DFT results

* triclinic CH₂N₄ (#1): HSE12s calculated bandgap energy 6.53 eV
* monoclinic PbGeAl₂F₁₀ (#5), on the lattice of PbGeGa2F10: PBEsol+D3(BJ) calculated bandgap energy 4.90 eV
* orthorhombic GeSiC₃ (#44), at 5 GPa: GFN1-xTB (tight binding) calculated bandgap energy 0.00 eV
* orthorhombic Fe₅Al₃ (#65), -1.5% uniaxial strain along [001]: LDA calculated bandgap energy 0.00 eV
* tetragonal Ti₃Ru₅ (#123): mBEEF calculated bandgap energy 0.00 eV
* tetragonal Ce₂Ir₃PdSi₄ (#115), at 5 GPa: HSE12 calculated bandgap energy 0.00 eV
* trigonal Ga₂AlNAs₂ (#164): PBEsol+D3(BJ) calculated bandgap energy 0.00 eV
* rhombohedral In₄BNP₄ (#160), -1.2% uniaxial strain along [0001]: AM05 calculated bandgap energy 0.00 eV
* orthorhombic NiCuSn (#74), at 4.5 GPa: HSE03 calculated bandgap energy 0.00 eV
* monoclinic tantalum diarsenide (#12), +1.5% uniaxial strain along [010]: HSE06 calculated bandgap energy 0.00 eV
* HfZr3Sb2P2 (P3m1), -1.5% biaxial strain in the (10-10) plane: HSE12s+SOC calculated bandgap energy 0.00 eV
* tetragonal calcium nickel nitride (#131): r2SCAN+rVV10 calculated bandgap energy 0.00 eV
* tetragonal ordered InAs₀.₅Sb₀.₅ (#129), started as P4/nmm: HSE06 calculated bandgap energy 0.00 eV; vs measured: InAs0.5Sb0.5 (alloy, zinc blende, F-43m): band gap 0.11 eV (film, 5 K, magneto-infrared transmission)
* orthorhombic Mo₃Pt₅ (#25), +2.4% uniaxial strain along [100]: HSE06 calculated bandgap energy 0.00 eV
* monoclinic SrYLuF₈ (#5): r2SCANh calculated bandgap energy 8.85 eV
* monoclinic C₂₆H₈F₄N₄S₂ (#14), at 1 GPa: r2SCAN+D3(BJ) calculated bandgap energy 0.39 eV